DFT results

At the SevenNet-0+D3(BJ) (machine-learned potential) level, GaAlAsSb [No. 156] (uniaxially strained by +0.5% along [1-100]) shows an atomic volume of 25.7 Å^3/atom.
At the PBE level, RuNbO4 [Cmmm] (+0.8% uniaxial strain along [100]) shows an atomic volume of 11.5 Å^3/atom.
According to PBE, TiSiC2 [P3m1] (-1.6% uniaxial strain along [1-100]) has an atomic volume of 11.7 Å^3/atom.
According to PBEsol, MnZn4 [No. 229] (uniaxially strained by -1% along [001]) (remark: not the ground state) has an atomic volume of 18.0 Å^3/atom.
According to SevenNet-l3i5 (machine-learned potential), CoZnO2 [No. 166] (initial structure: C2/m) has an atomic volume of 10.1 Å^3/atom.
According to PBE, hcp Pd has an atomic volume of 15.4 Å^3/atom. In the lab, Pd (Fm-3m) shows a volume of 14.71 Å³/atom (diffraction).
According to PBE, ordered Sn1.5Si3.5C [No. 156] (external pressure of 6 GPa) has an atomic volume of 20.1 Å^3/atom.
According to PET-OMat-S (machine-learned potential), ordered Pd2Si0.5Ge0.5 [No. 187] has an atomic volume of 14.9 Å^3/atom.
At the MACE-MPA-0 (machine-learned potential) level, InScO3 [No. 194] (under biaxial strain of +1% in the (0001) plane) shows an atomic volume of 13.3 Å^3/atom.
At the r2SCAN+D3(BJ)-ATM level, stannite Ag2ZnSnS4 shows an atomic volume of 22.6 Å^3/atom.
At the PBEsol level, 14H-SiC [No. 156] (under biaxial strain of -3% in the (10-10) plane) shows an atomic volume of 9.9 Å^3/atom. As measured, unstrained SiC (P3m1) has a volume of 10.35 Å³/atom (diffraction).
At the r²SCAN level, Mg5Sn2O7 [No. 12] shows an atomic volume of 12.4 Å^3/atom.